Crystal & Symmetry & Case & Theory & Remark & Result & observed \\
\hline
trigonal Ba-Sr-Mg-Bi compound BaSrMg4Bi4 & P-3m1 & - & PBE & - & a-axis lattice constant 4.886 Å; c-axis length 16.36 Å; calculated density 5.684 g/cm³; mean NN distance 3.089 Å & - \\
tetragonal ZnO (zinc oxide) & P42/mnm & +3% equibiaxial strain in (001) & PBEsol & doubtful & low-frequency dielectric constant 10.6 & unstrained ZnO (hexagonal, P63mc): static permittivity 8.2 \\
orthorhombic SrAg2ZrSe4 (strontium silver zirconium selenide) & Cmm2 & - & PBE & - & reciprocal of the direction-averaged inverse hole effective mass 0.548 m0; Hill-averaged shear modulus G_H 11.56 GPa; E_VRH 29.63 GPa & - \\
tetragonal Zn2SeTe & P-4m2 & biaxially strained by +1% in the (100) plane, cell otherwise fixed & PET-MAD-S 1.6 (machine-learned potential) & - & strain energy 1.967 meV per atom; direction-averaged in-plane stress σ_ip (positive for tension) 1.203 GPa & - \\
cubic Li4Br3Cl & Pm-3m & - & HSE06 & - & calculated bandgap 6.44 eV & - \\
monoclinic ScGaO3 (scandium gallium oxide) & C2/m & - & PBEsol & - & formation energy from the elements -2.81 eV/atom & - \\
ZrTiO4 & I41/amd & +1% biaxial strain in the (100) plane & PBE & - & average volume per atom 12.7 A^3/atom & - \\
trigonal CdZnSSe & P3m1 & uniaxial [0001] strain of -1.6% & PBEsol & - & a-axis lattice constant 4.036 Å; c-axis length 6.621 Å; calculated density 5.134 g/cm³; mean NN distance 2.435 Å; shortest Cd–X distance (X in the first shell) 2.498 Å; longest Cd–neighbour distance in the first coordination sphere 2.571 Å & - \\
trigonal Ge2SbAsTe5 & P3m1 & - & optB88-vdW & - & average volume per atom 30.6 A^3/atom & - \\
Mg2ReB6 & P6/mmm & - & PBEsol & doubtful & DOS within ~0.2 eV of E_F 0.314 states/eV per atom & - \\
rhombohedral Hg3ZnSSe3 & R3m & - & PET-OMat-S (machine-learned potential) & - & Hill-averaged shear modulus G_H 16.80 GPa; E_VRH 44.87 GPa; C11 73.82 GPa; C12 35.00 GPa; C13 28.23 GPa; C33 79.02 GPa & - \\
trigonal Al3PBiSb & P3m1 & - & PBE & - & calculated density 4.414 g/cm³; mean NN distance 2.552 Å; a-axis lattice constant 4.275 Å; c-axis length 10.52 Å; mean bond length between the Bi site and its 4 nearest neighbours 2.710 Å & - \\
cubic Mg-Y-Au-Pb compound MgYAuPb & F-43m & biaxially strained by +2% in the (001) plane, cell otherwise fixed & PBE & - & lowest zone-centre optic mode frequency (negative when imaginary) 41.01 1/cm & - \\
alpha-Si3N4 & - & -1% equibiaxial strain in (0001) & PBE & - & electron effective mass 0.71 m0 & Si3N4 (amorphous): electron mass 0.5 m_e (film, approximate value) \\
rhombohedral Cu3TeS3Cl & R3m & +1.5% shear deformation between [1-100] and [11-20] & PBEsol & - & calculated bandgap 0.72 eV & - \\
rhombohedral HfNbO4 (hafnium niobium oxide) & R-3m & - & PBE & - & formation energy from the elements -2.80 eV/atom & - \\
rocksalt TiN & Fm-3m & +1.5% equibiaxial strain in (001) & PBE & - & calculated density 5.237 g/cm³; mean NN distance 2.111 Å; shortest Ti–X distance (X in the first shell) 2.111 Å; longest Ti–neighbour distance in the first coordination sphere 2.156 Å; relative change in the (001) interplanar spacing -0.592 % & unstrained TiN (cubic, Fm-3m): density 5.4 g/cm³ (293 K) \\
Cs6CuZnCl10 & I-42m & - & PBEsol & - & magnetic moment 0.06 μB per atom & - \\
triclinic Zr7As4O8 & P-1 & - & r²SCAN & - & calculated density 5.553 g/cm³; mean NN distance 2.213 Å; a-axis lattice constant 6.544 Å; b 6.863 Å; c-axis length 7.968 Å; mean bond length between the As site and its 4 nearest neighbours 2.705 Å & - \\
trigonal Mo2S3Se & P3m1 & uniaxial [11-20] strain of +0.5% & PBE+D3(BJ) & - & average lateral strain -0.092 % & - \\
Zn2InFeO5 & P63/mmc & - & PBE+U & - & formation energy from the elements -1.80 eV/atom & - \\
ZrSSe & - & atomically thin sheet & PBEsol & - & average in-plane Young's modulus of the sheet 69.93 N/m & - \\
cubic NbRuSb (niobium ruthenium antimonide) & F-43m & lattice parameters set to NbCoSb values & PBE & - & calculated smallest direct gap 1.385 eV & - \\
tetragonal ZrSiTe & P4/nmm & - & PBE & - & bulk modulus K 37 GPa & bulk modulus 40.9 GPa (single crystal, high-pressure single-crystal X-ray diffraction) \\